* CuBC4N4 in P-43m, cubic, substitutional titanium impurity at the copper site, 1 in 4: MACE-MPA-0 (machine-learned potential) substitution energy E_sub -2.95 eV
* Bi3SbS2Te4 in Pm, monoclinic, substitutional phosphorus impurity at the antimony site, 1 in 4: rVV10 substitution energy E_sub 0.72 eV
* Ta-Mn compound Ta3Mn in P4/mmm, tetragonal, substitutional zirconium impurity at the tantalum site (13-fold site), 1 in 24: r2SCAN+SOC (remark: doubtful: it includes the strain energy of another functional's geometry) substitution energy E_sub 0.55 eV
* AlIn4P4As(100) surface in I-4m2, tetragonal, 6.2 Å film: PBEsol EA 4.79 eV
* ZnY6GeN8 in P-42m, tetragonal, substitutional silicon impurity at the germanium site, 1 in 4: r2SCAN a 5.097 angstrom, c lattice constant 10.08 angstrom, ⟨d⟩ from the doped site to its 4 NNs 1.813 angstrom, ΔV_atom/V_atom -0.591 %
* SbTeSe in C2/m, monoclinic: r2SCAN formation enthalpy -0.15 eV atom⁻¹
* Ca-Pd-Ga compound Ca2Pd3Ga in R-3m, rhombohedral, neutral gallium-on-palladium antisite, 24-atom cell, from the pure elements: PBEsol ΔEf 0.59 eV
* ruthenium iridium oxide (RuIrO4) in I41md, tetragonal, (110)-oriented surface, 4.5 Å film: r2SCAN+rVV10 electronic DOS in a window of about ±0.2 eV centered on the Fermi energy 0.789 states/eV per atom
* SbVO4 in I41md, tetragonal, neutral missing antimony atom, 24-atom cell: AK13 net spin magnetisation per cell 3 Bohr magnetons, largest atomic spin magnetic moment 1.523 Bohr magnetons
* TaPt2S3Se3 in P3m1, neutral S-on-Se antisite (site 2 of 3), 36-atom cell: r2SCAN+D3(BJ) average outward relaxation of the first-neighbor shell around the defect -0.040 angstrom, displacement d_max of the most displaced host atom 0.042 angstrom
* MoPt2, (001) film, about 12 Å thick: PBEsol a 2.746 angstrom, length of lattice vector b 3.932 angstrom, average distance from each atom to its closest neighbor 2.696 angstrom, distance between the outermost atomic planes 10.83 angstrom
* CaMgGe in P31m, neutral Ge vacancy (next to 3 Ca and 6 Mg), 27-atom cell, from the pure elements: r2SCAN+rVV10 ΔEf 3.00 eV
* V9Ir in C2/m, (110) surface, 7.9 Å film: HSE06 (remark: doubtful: it includes the strain energy of another functional's geometry) specific surface energy 3.05 J/m2
* tungsten molybdenum rhenium sulfide (WMo3ReS10) in Cm, monoclinic, two-dimensional crystal, 1 layer: rVV10 cleaving energy 0.47 J/m2
* Pd-Ni-Au compound Pd2NiAu in P4/mmm, tetragonal: r2SCAN a 2.827 angstrom, c lattice constant 7.302 angstrom, density 13.33 g/cc, average distance from each atom to its closest neighbor 2.628 angstrom, shortest interatomic distance d_min 2.561 angstrom
* Ti2TaZn in P4/mmm: PBEsol electronic DOS in a window of about ±0.2 eV centered on the Fermi energy 1.310 states/eV per atom, Fermi velocity averaged over the Fermi surface 2.897 10⁵ m/s
* Y3Sc2InN6 in C2/m: PBEsol lowest zone-center optical phonon frequency (negative if imaginary) -48.92 cm^-1
* Pd8Ga2Ge in Immm, neutral Ga-on-Pd antisite (next to 2 Ga, 2 Ge and 8 Pd), 33-atom cell, from the pure elements: SevenNet-l3i5 (machine-learned potential) ΔEf -0.43 eV
* MoWSe2Te2 in Pmm2, orthorhombic, neutral missing molybdenum atom (next to 4 Se and 2 Te), 24-atom cell, from the pure elements: LDA (remark: doubtful: it includes the strain energy of another functional's geometry) ΔEf 4.49 eV
* sodium iron bromide (Na2FeBr4) in Cmmm, orthorhombic, substitutional tellurium impurity at the bromine site (4-fold site), 1 in 16: r2SCAN (remark: doubtful: the smearing may have much effect on the result) calculated gap between the highest occupied and lowest unoccupied levels 0.029 eV
* barium ytterbium rhenium oxide (Ba2YbReO6) in Fm-3m, cubic, substitutional nitrogen impurity at the oxygen site, 1 in 24: r2SCAN (remark: doubtful: the run may have ended in a false, metastable or unconverged electronic or spin state) electronic DOS in a window of about ±0.4 eV centered on the Fermi energy 0.934 states/eV per atom
* cadmium sulfide (CdS) in R3m, rhombohedral, (11-20)-oriented surface, 4.1 Å film: r2SCAN+D3(BJ)-ATM ionization potential (IP) 6.30 eV [observed: CdS (P63mc): ionisation energy 7.21 eV]
* sodium indium oxide (NaInO2) in R-3m, rhombohedral: PET-OMat-S (machine-learned potential) volume 12.9 Å^3/atom
* V-Pd-Ag compound V2PdAg in C2/m, monoclinic: optPBE-vdW volume 14.9 Å^3/atom
* hafnium zirconium molybdenum oxide (HfZrMoO6) in Cm, monoclinic: MACE-MPA-0+D3(BJ) (machine-learned potential) bulk modulus B 206 GPa
* cesium tin chloride (Cs2SnCl6) in P-3m1, trigonal: HSE06 calculated largest Eg near the Fermi energy 4.139 eV, calculated gap between the highest occupied and lowest unoccupied levels 4.139 eV [observed: Cs2SnCl6 (Fm-3m): optical gap 4.89 eV (powder, diffuse reflectance)]
* Ga2In2P3As in Amm2, orthorhombic, substitutional titanium impurity at the indium site, 1 in 8: PBEsol net spin magnetisation per cell 1 Bohr magnetons, largest atomic spin magnetic moment 0.663 Bohr magnetons
* Zr-Ni-Ga compound ZrNiGa in P-62m, hexagonal, (10-10)-oriented surface, 17.7 Å film: vdW-DF2 electron work function 4.13 eV
* indium gallium aluminum nitride (In6GaAlN8) in Cm, monoclinic, neutral missing nitrogen atom (site 3 of 8), 32-atom cell: vdW-DF3-opt2 calculated largest Eg near the Fermi energy 0.983 eV, calculated gap between the highest occupied and lowest unoccupied levels 0.000 eV
* Li2Cs2SeS in P-1, triclinic: PET-MAD-S 1.6 (machine-learned potential) volume 37.1 Å^3/atom
* WMo2Pt in Amm2: PBEsol electronic DOS in a window of about ±0.4 eV centered on the Fermi energy 0.824 states/eV per atom
* ordered WS1.5Te0.5, substitutional selenium impurity at the sulfur site (site 2 of 3) in a sheet, 4.17% Se: r2SCAN (remark: doubtful) ionization potential (IP) 5.97 eV